Simulation summary

compound; symmetry; case; experiment; functional; remark; result
B2 NiGa; No. 221; -; formation enthalpy -89.7 kJ/mol, or -0.465 eV per atom (give or take 0.02, by high-temperature direct synthesis calorimetry); MACE-MPA-0 (a learned potential that was trained on PBE), at its own relaxed structure and not DFT's; -; formation energy -0.4 eV per atom
cubic SrGeO₃; No. 221; -; -; HSEsol; of the electrons alone, at long wavelengths; "index of refraction 1.99; double refraction 0.000"
B19 TiPd; -; -; -; r²SCAN0; -; net spin moment 0.7 Bohr magnetons per atom
orthorhombic CoP; No. 62; -; a = 5.08, b = 3.28, c = 5.59 Å (powder X-ray diffraction, on the paper's own axes); AM05; -; "a-axis lattice constant 4.990 Å; b-axis length 3.222 Å; cell parameter along the c axis 5.454 Å"
hexagonal Gd₅Si₃; No. 193; -; -; vdW-DF-cx; -; formation energy -0.7 eV per atom
zinc-blende InP; No. 216; -; band gap 1.34 eV (zincblende, 300 K, direct); PBE0; -; computed bandgap 2.0 eV
α-SnS; No. 62; -; longitudinal speed of sound 3715 m/s, or 3.715 km/s (ultrasonic pulse echo), transverse speed of sound 1701 m/s (ultrasonic pulse echo), Debye temperature 270 K (orthorhombic, 80 K); optB86b-vdW; -; "P-wave velocity 3.53 km/s; transverse sound velocity v_t 2.08 km/s; Debye characteristic temperature 232 K"
Cr3Si-type Mo₃Si; -; -; a = 4.89 Å; revPBE; -; a-axis lattice constant 4.922 Å
orthorhombic CrC₆O₆; No. 62; -; -; HSEsol; -; formation energy -0.7 eV per atom
orthorhombic BiPS₄; No. 73; -; volume 24.13 Å³/atom (diffraction); GGA-PBE; -; average volume per atom 25 Å³ per atom
chalcopyrite CuInSe2; I-42d; -; Debye temperature 222 K (limit T to 0 K); r²SCAN0; -; Debye characteristic temperature 238 K
hexagonal CeCo₃B₂; No. 191; -; a = 5.061, c = 3.038 Å (diffraction); r²SCAN0; -; "a-axis lattice constant 5.313 Å; cell parameter along the c axis 2.948 Å"
δ3-MoN; -; -; volume 10.01 Å³/atom (diffraction); r²SCANh; -; average volume per atom 10 Å³ per atom
wolframite-type MgMoO₄; -; -; -; PBE+U; -; "a-axis lattice constant 4.741 Å; b-axis length 5.765 Å; cell parameter along the c axis 4.935 Å; angle β between lattice vectors a and c 90.22 degrees"
tetragonal Na₂Ti₂Sb₂O; No. 139; -; -; BLYP; in its own antiferromagnetic order; net spin moment 0.0 Bohr magnetons per atom
C1b MnNiSb; -; -; -; GGA-PBE; -; formation energy -0.2 eV per atom
H3PO4; P21/c; -; -; r²SCAN0; -; computed direct band gap 9.10 eV
rock-salt TaC; No. 225; -; shear modulus 220 GPa (B1, 300 K), Young's modulus 560 GPa, Poisson's ratio 0.24 (experiment of Brown et al. 1966), C11 595 GPa (B1, single crystal, ultrasonics), C12 150 GPa (B1, single crystal, neutron data); rev-vdW-DF2; -; "G_iso 224 GPa; polycrystalline elastic modulus E 548 GPa; orientation-averaged Poisson's ratio 0.227; stiffness matrix element C11 753 GPa; stiffness matrix element C12 125 GPa; stiffness matrix element C13 125 GPa"
FeGe(OH)6; P1; -; -; PBE0; -; formation energy -1.3 eV per atom
chalcostibite CuSbS2; Pnma; -; volume 20.69 Å³/atom (diffraction); BEEF-vdW; -; average volume per atom 22 Å³ per atom
chalcopyrite AgFeSe₂; -; geometry optimized with r2SCAN; band gap 0.23 eV (chalcopyrite); G₀W₀@HSE06 with spin-orbit coupling; -; computed bandgap 1.8 eV
ZnBr2; I41/acd; -; volume 29.42 Å³/atom (diffraction); DFT-LDA; -; average volume per atom 27 Å³ per atom
C14 TaMn₂; -; -; volume 13.26 Å³/atom (diffraction); vdW-DF3-opt2; -; average volume per atom 13 Å³ per atom
hexagonal Ti₂Ga; No. 194; -; a = 4.514 Å (B8_2 (Ni2In type)); r²SCAN+D3; -; "a-axis lattice constant 4.489 Å; cell parameter along the c axis 5.420 Å"
tetragonal HfAu₂; No. 139; -; -; rVV10; -; average volume per atom 19 Å³ per atom
Ir2S3; Pbcn; -; -; r²SCAN+D4; -; "a-axis lattice constant 8.474 Å; b-axis length 6.010 Å; cell parameter along the c axis 6.148 Å"
YCl3; C2/m; on the r2SCAN+rVV10 structure; cohesive energy 4.64 eV per atom (heats of formation); RPA; -; cohesive energy (E_c) 4.53 eV per atom
LiGdF4; I41/a; -; -; B3LYP; -; computed bandgap 9.6 eV
tetragonal Pb₃O₄; No. 135; -; formation enthalpy -718.4 kJ/mol (298.15 K); MS2; -; formation energy -1.0 eV per atom
alpha-Ta5Si3; I4/mcm; -; a = 9.82 Å (T1, tetragonal); vdW-DF2; -; "a-axis lattice constant 6.653 Å; cell parameter along the c axis 12.132 Å"
monoclinic Tl₂Te₃; No. 9; -; Tl2Te3 (C2/c): band gap 0.7 eV (single crystal, conductivity and Hall effect); HSEsol; -; computed bandgap 0.7 eV
orthorhombic PtGe; -; -; a = 5.75, b = 3.72, c = 6.11 Å (powder, X-ray diffraction, on the paper's own axes); BLYP; -; "a-axis lattice constant 5.996 Å; b-axis length 3.828 Å; cell parameter along the c axis 6.346 Å"